According to RPBE, tetragonal ordered Mg0.5Cd0.5GeP2 (I-4) (ε_biax = +2.4% in the (001) plane) has an electron effective mass of 0.11 m0.
According to PET-MAD-S 1.6 (machine-learned potential), ilmenite-type ZnGeO3 (R-3) has an average volume per atom of 9.9 Å³/atom.
At the vdW-DF-cx level, 3C-SiC (F-43m) shows an average volume per atom of 10.6 Å³/atom. In experiments on SiC (F-43m), the volume is 10.35 Å³/atom (diffraction).
According to DFT-PBE, orthorhombic Pd2As (Cmc21) (ε_biax = +0.75% in the (001) plane) has a calculated band gap Eg of 0.00 eV. In experiments on unstrained Pd2As (Fe2P type (C22), P-62m), the band gap is 0 eV (a metal, no gap).
At the DFT-PBEsol level, orthorhombic Hf2ZrTaO8 (Amm2) shows a d_max from Zr to its first coordination shell of 2.383 Å.
At the r²SCAN+rVV10 level, tetragonal Cu2TlSe2 (I4/mmm) (ε_biax = -2.4% in the (100) plane) shows a density of electronic states g(E) within roughly 0.2 eV on either side of the Fermi level of 0.462 states/eV per atom.
At the AM05 level, cubic MgCr2Te4 (Fd-3m) (under 5 GPa) shows an average volume per atom of 25.5 Å³/atom.
According to PET-OMat-S (machine-learned potential), cubic MnFeNi6 (Fm-3m) has a longitudinal sound velocity vl (polycrystalline) of 5.986 km/s, a transverse elastic wave velocity in the polycrystal of 3.278 km/s and a θD from the mean sound velocity of 487.0 K.
According to DFT (LDA), Ge5SiP6 (Cm) (+2.4% uniaxial strain along [100]) (remark: doubtful: the gap is so narrow that the bands may be inverted) has a reciprocal of the direction-averaged inverse hole effective mass of 0.315 m0.
According to PET-MAD-S 1.6 (machine-learned potential), hexagonal LiInBiCl (P-6m2) has an average volume per atom of 32.9 Å³/atom.
At the DFT-PBEsol level, orthorhombic Be2CuH6 (C222) shows a formation enthalpy of 0.19 eV/atom.
At the SevenNet-l3i5 (machine-learned potential) level, orthorhombic WPbSi2O8 (Pmmm) shows an average volume per atom of 10.9 Å³/atom.
At the DFT-PBE level, orthorhombic Ba3HfTi2O9 (Pmm2) (uniaxial ε_[010] = +1.6%, ε⊥ = 0) shows a calculated band gap Eg of 2.11 eV.
At the PBE+D3(BJ) level, trigonal SnPt2Se6 (P-3m1) (under uniaxial strain of -2.4% in the [1-100] direction) shows a strain averaged over the two transverse directions of 1.054 %.
According to DFT-HSE06, a two-dimensional (2D) nanosheet of ZrSnSe4 (isotropic in-plane strain of +3%) has a CBM depth below vacuum of 6.32 eV.
At the DFT-PBE level, hexagonal LiBaAs (P-6m2) (ε_biax = +2.4% in the (0001) plane) shows an out-of-plane strain ε⊥ for the (0001) orientation of -0.688 %.
According to DFT-PBEsol, orthorhombic ordered Cd0.5Mg1.5SnO4 (Imm2) ([010]–[100] shear strain: +0.75%) has an electron effective mass of 0.26 m0.
At the mBJ level, cubic AgAl5S8 (F-43m) (under 6 GPa) shows a calculated band gap Eg of 2.12 eV.
At the DFT (LDA) level, tetragonal ordered Mg0.5Cd0.25Zn0.25O (P4/mmm) (ε_biax = +1.5% in the (001) plane) shows an energy relative to the unstrained structure of 3.865 meV per atom and a mean in-plane normal stress in the tension-positive convention of 4.076 GPa.
According to DFT-PBEsol, tetragonal CoNi3 (I4/mmm) (under uniaxial strain of +2% in the [001] direction) has a magnetic moment per atom of 0.89 μB/atom. Experimentally, unstrained Co0.25Ni0.75 (alloy, fcc, Fm-3m) has a saturation moment per atom of 0.876 μB (298 K).
According to PET-MAD-S 1.6 (machine-learned potential), Pb3HgVP4 (P-43m) (remark: doubtful: the cell is unstable against strain in DFT) has a bulk modulus B of 49 GPa.
According to DFT-PBEsol, tetragonal Sr2TiN2Br2 (I4/mmm) (under uniaxial strain of +0.8% in the [001] direction) (remark: doubtful: the gap is so narrow that the bands may be crossed or inverted) has a calculated direct band gap of 0.420 eV.
At the DFT-PBEsol level, wurtzite InSb (P63mc) (remark: doubtful) shows a C44 of 16.12 GPa, a Poisson's ratio (Voigt–Reuss–Hill average) of 0.312, a hardness (Vickers, empirical estimate) of 2.783 GPa, a longitudinal sound velocity vl (polycrystalline) of 3.450 km/s, a transverse elastic wave velocity in the polycrystal of 1.803 km/s and a θD from the mean sound velocity of 184.2 K. Experiment gives InSb (F-43m) a longitudinal speed of sound of 3.66 km/s (298 K) and a transverse speed of sound of 1.91 km/s (293 K). Experiment gives InSb (sphalerite, F-43m) a Poisson's ratio of 0.27. Experiment gives InSb (zincblende, F-43m) a Knoop hardness of 223 kgf/mm² (300 K) and a Debye temperature of 200 K (0 K).
According to DFT-PBEsol, monoclinic YLuF6 (P2/m) has an average volume per atom of 14.1 Å³/atom.